DFT results

Within PET-OMat-S (machine-learned potential), Au$_3$TeSe$_3$Br in No. 160 is found to have a ΔH$_f$ of -0.03 eV atom⁻¹. Within AM05, Mg$_5$RhZn in No. 123 is found to have a ΔH$_f$ of -0.08 eV atom⁻¹. Within r2SCAN, K2TiPoO6 in Fm-3m is found to have a ΔH$_f$ of -1.92 eV atom⁻¹. AgIn6Ni4Pd in P2/m was studied in r2SCAN, where its ΔH$_f$ equals -0.21 eV atom⁻¹. Within PET-OMat-S (machine-learned potential), FeSn$_8$ in No. 189 is found to have a ΔH$_f$ of 0.05 eV atom⁻¹. Within rMS-RPBEl, Ti6CuTeSe in P-6 (remark: doubtful: it includes the strain energy of another functional's geometry) is found to have a ΔH$_f$ of -0.48 eV atom⁻¹. ZrTeSe2 in Pm was studied in LDA (remark: doubtful: it includes the strain energy of another functional's geometry), where its ΔH$_f$ equals -0.93 eV atom⁻¹. Ti$_3$Cu$_4$ in No. 139 was studied in PBEsol, where its ΔH$_f$ equals -0.15 eV atom⁻¹. In experiments on it, the formation enthalpy is -68 kJ/mol (calorimetry).